DFT results

## rhombohedral LiPtF6 in R-3, -0.5% uniaxial strain parallel to [0001]
DFT (PBE) results
lattice constant a: 5.189 Å
lattice constant c: 13.61 Å
density: 4.961 g/cm³
mean distance to the nearest neighbour: 1.938 Å
shortest distance from Li to its first shell of neighbours: 2.043 Å
longest distance from Li to its first shell of neighbours: 2.043 Å
lab value: unstrained LiPtF6 (R-3): a = 4.975 Å (single crystal, 100 K, single-crystal X-ray diffraction)